Computed values

Ni2IrPtSi4 (Pm, No. 6) by SevenNet-0 (machine-learned potential) → lowest optical phonon frequency at Γ (imaginary shown as negative) 67.79 1/cm
GeScSbTe4 (R3m), +1.6% biaxial strain in the (0001) plane, other dimensions held by rev-vdW-DF2 (remark: doubtful) → density of states N(E) averaged over approximately EF ± 0.2 eV 0.053 states/eV per atom
spherocobaltite (CoCO3), under uniaxial strain of -1.5% in the [0001] direction by DFT-HSE06 → net magnetic moment μ 0.0 μ_B/atom
S (P3121, No. 152) by PET-MAD-S 1.6 (machine-learned potential) → elastic constant C44 4.06 GPa, Hill-averaged Poisson ratio 0.297 [measured: S (amorphous, glassy): Poisson's ratio = 0.379 (273 K)]
orthorhombic tridymite (SiO2) (C2221, No. 20), uniaxially strained by +2% along [001], zero transverse strain by non-SCC DFTB (tight binding) → strain-induced change in total energy 0.971 meV atom⁻¹, uniaxial stress σ (positive in tension) 1.089 GPa
ordered Mg0.5Cd0.5Se0.25Te0.75 (Fmm2, No. 42), biaxial ε∥ = +2.4%, (001) plane by DFT-PBEsol (remark: doubtful) → mean electronic dielectric constant ε∞ 6.863, mean long-wavelength refractive index 2.620
CuSr2O3 (Immm, No. 71) by MACE-MPA-0 (machine-learned potential) → ΔEf -2.2 eV/atom
Ga2In4Se5S, 2D sheet, both in-plane lattice constants changed by +0.75% by PBE0@PBE → computed min. direct gap 3.166 eV
Mo2VAs (I-42m, No. 121) by DFT-PBE → largest single-site spin moment (m_max) 0.000 Bohr magnetons
ordered KBr0.5I0.5 (P4/mmm, No. 123), strained +4.5% in shear between [100] and [001] by DFT-PBE → strain-induced change in total energy 0.384 meV atom⁻¹, τ 0.074 GPa
orthorhombic PtSi (Pnma), -1.2% biaxial strain in the (001) plane by DFT-r2SCAN → average volume per atom 15 A^3/atom [measured: unstrained PtSi (Pnma): volume = 14.79 Å³/atom (diffraction)]
Pd2LaAs2 (I4/mmm, No. 139) by PET-OMAD-S (machine-learned potential) → average volume per atom 19 A^3/atom
HfLi8O6 (R-3, No. 148) by PBE0@PBE → computed min. direct gap 8.150 eV
AgNi (R-3m, No. 166) by revPBE → mean carrier speed at the Fermi energy 3.090 10⁵ m/s
ScTaO4 (I-4m2), on the lattice of YTaO4 by DFT-PBE → average distance from each atom to its closest neighbor 2.056 Å, mean distance d_avg of the 4 nearest atoms from the Sc site 2.142 Å
NaS2 (P63/mmc, No. 194) by vdW-DF-C09 (remark: doubtful: it includes the strain energy of another functional's geometry) → ΔEf -0.1 eV/atom [measured: NaS2 (I-42d): formation enthalpy = -49.2 kcal/mol (298 K)]
KYAg10 (P6/mmm), +1.6% uniaxial strain along [1-100] by vdW-DF → density of states N(E) averaged over approximately EF ± 0.4 eV 0.416 states/eV per atom
Zn5V4 (I4/mmm, No. 139), (001)-plane biaxial strain: +1.6%, cell clamped out of plane by DFT (LDA) → density of states N(E) averaged over approximately EF ± 0.2 eV 0.651 states/eV per atom, strain-induced change in total energy 7.126 meV atom⁻¹, average in-plane stress (tensile positive) 5.428 GPa
HfNbS4 (P2/m, No. 10), pressurized to 1 GPa by DFT (LDA) → density of states N(E) averaged over approximately EF ± 0.2 eV 0.372 states/eV per atom
zincblende CdO, biaxial ε∥ = -0.75%, (001) plane by DFT (LDA) → average volume per atom 16 A^3/atom [measured: unstrained CdO (Fm-3m): volume = 12.94 Å³/atom (diffraction)]
ilmenite-type MnGeO3 (R-3, No. 148), under uniaxial strain of +1% in the [0001] direction by DFT-PBE → net magnetic moment μ 0.0 μ_B/atom
Hf4ZrN5 (I4/mmm) by PET-MAD-S 1.6 (machine-learned potential) → B0 225 GPa
MoS2, 2D sheet by DFT-PBEsol → E_vac − E_CBM 4.1 eV
Ni4Au3Ag2Sn3 (P-3m1) by DFT-PBEsol → ΔEf -0.1 eV/atom